Simulation summary

Crystal, Space group, Case, measured, Theory, Remark, Result
Sr2N, "R-3m, #166", uniaxial [0001] strain of +1.6%, -, DFT (PBEsol), -, "average DOS within approximately ±0.2 eV of the Fermi level 0.312 states/eV per atom; mean Fermi speed 4.767 10⁵ m/s; E(ε) − E(0) 0.938 meV/atom; σ (uniaxial, tension positive) 0.680 GPa"
Cs2PtC2, "P-3m1, #164", -, "highest zone-centre phonon = 1835 cm⁻¹ (powder, Raman)", DFT (PBE), without LO-TO splitting, top zone-centre optical mode 1778 cm-1
CoCuAl4, "R-3m, #166", -, -, DFT (PBE), -, calculated E_gap 0.00 eV
Ca3Cd8, "Im-3m, #229", -, -, MACE-MPA-0 (machine-learned potential), without LO-TO splitting, top zone-centre optical mode 156 cm-1
GeBi3SbTe7, "P3m1, #156", under biaxial strain of -3% in the (0001) plane, -, DFT-LDA, doubtful: the gap is so narrow that the bands may be inverted, m_h* (harmonic average over directions) 0.075 m0
Be15Ti6Co8, "Fm-3m, #225", -, -, DFT (PBE), -, lattice parameter along the a axis 10.62 Å
RhNiAl2, "P4/mmm, #123", -, -, DFT (PBE), -, elastic Debye temperature θ_D 475.6 K
RuCo2NiSi8, "Cm, #8", -, -, MACE-MPA-0 (machine-learned potential), -, G_Hill 37.09 GPa; Young's modulus (Voigt–Reuss–Hill average) 103.8 GPa; Poisson's ratio ν_H in the Hill approximation 0.399; aggregate compressional wave velocity V_P 6.582 km s⁻¹; transverse elastic wave velocity in the polycrystal 2.695 km s⁻¹; elastic Debye temperature θ_D 380.3 K
Pt3NiGeSi3, "Pm, #6", -, -, PET-OMat-S (machine-learned potential), without LO-TO splitting, top zone-centre optical mode 381 cm-1
monoclinic AlNbO4, -, under biaxial strain of -3% in the (001) plane, -, r2SCAN+rVV10, -, calculated E_gap 4.11 eV
PbSnNF, -, "sheet, +1.2% biaxial strain in its plane", -, DFT (PBEsol), doubtful, ionisation energy 4.97 eV
Ag2InSb, "Pmma, #51", -, -, DFT-LDA, -, formation energy per atom 0.07 eV/atom
CuAu-I ordered InGaAs2, -, -, "Ga0.5In0.5As (alloy, F-43m): band gap = 0.72 eV (polycrystal, 300 K, direct, n = 5e16 to 2.5e18 cm-3, photoconductivity)", HSEsol, -, calculated E_gap 0.28 eV
V3Co2NiSi3, "P3m1, #156", uniaxial [1-100] strain of -0.8%, -, DFT (PBE), -, lattice parameter along the a axis 3.805 Å; unit cell dimension c 9.665 Å; density 5.640 g cm⁻³; average nearest-neighbor distance 2.326 Å; smallest first-neighbour distance of nickel 2.327 Å; distance from Ni to its farthest first-shell neighbor 2.583 Å
SnSiO4, "Cc, #9", -, -, LAK, doubtful: it includes the strain energy of another functional's geometry, formation energy per atom -2.31 eV/atom
Cs2BaSnI6, P4/m, -, -, DFT (PBEsol), -, lattice parameter along the a axis 8.720 Å; unit cell dimension c 6.549 Å; density 4.279 g cm⁻³; average nearest-neighbor distance 3.315 Å; smallest first-neighbour distance of iodine 3.109 Å; distance from I to its farthest first-shell neighbor 3.365 Å